* C4H8N10O8 (P-1), at 3 GPa: PET-OMat-S+D3(BJ) (machine-learned potential) mean atomic volume 8.7 Å3/atom [measured: C4H8N10O8 (P-1) at ambient pressure: volume = 9.79 Å³/atom (296 K, diffraction)]
* rhombohedral Ti6PdSn intermetallic (R-3, rhombohedral): PET-OMat-S (machine-learned potential) mean atomic volume 17.0 Å3/atom